Computed values

LDA+U gives VF2Cl2 [P2/c] (at 1.5 GPa) a calculated band gap of 1.18 eV.
DFT-LDA gives WTa3Se4Te4 [P3m1, trigonal] a calculated band gap of 0.00 eV.
HSE06+D3(BJ) predicts that TiZrSnS6 [Cm, monoclinic] (under biaxial strain of +0.8% in the (001) plane) has a calculated band gap of 1.10 eV.
optB86b-vdW+U gives CdZn5Se6 [P3m1] a calculated band gap of 0.95 eV. In the lab, CdZn5Se6 (alloy, F-43m) shows a band gap of 2.43 eV (295 K, free-exciton photoluminescence).
HSE06 hybrid DFT predicts that BeCd3S4 [P-43m, cubic] (under biaxial strain of +1% in the (001) plane, other dimensions fixed) has a calculated band gap of 2.70 eV.
HSE06 hybrid DFT gives TaNi5 [F-43m] (+2.4% uniaxial strain along [111]) a calculated band gap of 0.00 eV.
PBEsol+SOC gives YTiIrZn [F-43m, cubic] (with the lattice vectors of YScIrZn) a calculated band gap of 0.00 eV.
DFT (PBEsol) gives magnesium selenate (MgSeO4) [I-4, tetragonal] a calculated band gap of 4.06 eV.
SCAN+rVV10 predicts that Sr2OI2 [Ibam] (+2% biaxial strain in the (100) plane, other dimensions held) has a calculated band gap of 3.72 eV.
WC+SOC gives Ba2MgH6 [P-3m1] a calculated band gap of 2.71 eV.
r2SCAN meta-GGA predicts that Mg5SSe4 [Immm] has a calculated band gap of 2.47 eV.
HSE06 hybrid DFT gives Cd2ZnSeS2 [Cmc2_1, orthorhombic] a calculated band gap of 2.21 eV.
DFT (PBEsol) predicts that B20 PtAl [P2_13, cubic] (applied [110]–[001] shear of +2.25%) has a calculated band gap of 0.00 eV. When unstrained PtAl (cubic chiral B20 (FeSi type), P213) is measured, the band gap is 0 eV (metallic, no gap).
r2SCAN meta-GGA gives CsScS2 [P6_3/mmc, hexagonal] a calculated band gap of 2.07 eV.
DFT-LDA predicts that AuGaTe2 [P1, triclinic] has a calculated band gap of 0.25 eV.
DSH gives Cs2MgH4 [I4/mmm, tetragonal] a calculated band gap of 5.33 eV.